{"compound": "Ag3PSe4", "space_group": "Pmn21", "method": "DD-r2SCANH with spin-orbit coupling", "calculated energy gap [eV]": 1.54}
{"compound": "YCuTe₂", "space_group": "P2/m, monoclinic", "method": "DFT-HSE06", "calculated energy gap [eV]": 0.78, "lab value": "YCuTe2 (low-temperature trigonal, P-3m1): band gap 0.6 eV (ceramic)"}
{"compound": "Li₃TaO₄", "space_group": "P2/c, monoclinic", "method": "DFT-HSE06", "calculated energy gap [eV]": 6.30, "lab value": "Li3TaO4 (alloy, Fm-3m): band gap 4.65 eV"}
{"compound": "YRh3B2", "space_group": "P6/mmm", "method": "DFT-r2SCAN", "calculated energy gap [eV]": 0.00}
{"compound": "FeMoO4", "space_group": "P-1", "method": "DFT-r2SCAN", "calculated energy gap [eV]": 0.24}
{"compound": "Sr₂PdO₃", "space_group": "Immm, orthorhombic", "method": "DFT-HSE06", "calculated energy gap [eV]": 2.05}
{"compound": "CuCd2GaTe4", "space_group": "I-4", "method": "DFT-HSE06", "calculated energy gap [eV]": 1.26}
{"compound": "Ta₂O₃(TeO₃)₂", "space_group": "P2₁/c, monoclinic", "method": "DFT-HSE06", "calculated energy gap [eV]": 4.70}
{"compound": "Ba3InAs3", "space_group": "Pnma", "method": "DFT-HSE06", "calculated energy gap [eV]": 1.05}
{"compound": "MgSnO3", "space_group": "Pm-3m", "method": "DFT-HSE06", "calculated energy gap [eV]": 2.45, "lab value": "MgSnO3 (phase not stated): optical gap 3.38 eV (film, direct allowed, spray-deposited from 1:1 Mg:Sn solution, annealed at 500 C, Tauc plot)"}
{"compound": "ordered Mg₀.₅Cd₀.₅Te₀.₂₅Se₀.₇₅", "space_group": "C2, monoclinic", "method": "DFT-HSE06", "calculated energy gap [eV]": 2.34}
{"compound": "Mg₂ZnS₃", "space_group": "Cc, monoclinic", "method": "DFT-HSE06", "calculated energy gap [eV]": 4.14}
{"compound": "švenekite (CaH₄As₂O₈)", "method": "DFT-r2SCAN", "calculated energy gap [eV]": 4.84}
{"compound": "rhombohedral GeTe", "method": "DFT-HSE06", "calculated energy gap [eV]": 0.80, "lab value": "band gap 0.6 eV (distorted rock salt)"}
{"compound": "Mn₃(SeO₃)₄", "space_group": "P1̄, triclinic", "method": "r2SCAN+U+rVV10", "calculated energy gap [eV]": 0.71}
{"compound": "cyclododecasulfur (S)", "method": "r2SCAN+rVV10", "calculated energy gap [eV]": 2.28, "lab value": "S (native sulfur, Fddd): band gap 2.6 eV (approximate)"}
{"compound": "Ag₂HfTeO₆", "space_group": "R3, rhombohedral", "method": "DFT-HSE06", "calculated energy gap [eV]": 2.35}
{"compound": "AuSeO3", "space_group": "P-1", "method": "vdW-DF3-opt2", "calculated energy gap [eV]": 1.06}
{"compound": "β-TeI", "space_group": "C2/m, monoclinic", "method": "DD-r2SCANH with spin-orbit coupling", "calculated energy gap [eV]": 1.04, "lab value": "band gap 0.78 eV (β, single crystal, thermal gap from conductivity, electrical conductivity vs temperature)"}
{"compound": "YBi(PO₄)₂", "space_group": "I4̄m2, tetragonal", "method": "DFT-HSE06", "calculated energy gap [eV]": 6.24}
{"compound": "Al2CS", "space_group": "I-42d", "method": "r2SCAN+rVV10", "calculated energy gap [eV]": 2.02}
{"compound": "Bi₃ScO₆", "space_group": "Ia3̄, cubic", "method": "DFT-HSE06", "calculated energy gap [eV]": 3.26}
{"compound": "Ga₂SnO₄", "space_group": "Ama2, orthorhombic", "method": "DFT-HSE06", "calculated energy gap [eV]": 4.17}
{"compound": "KBaAlH₆", "space_group": "F4̄3m, cubic", "method": "DFT-r2SCAN", "calculated energy gap [eV]": 3.47}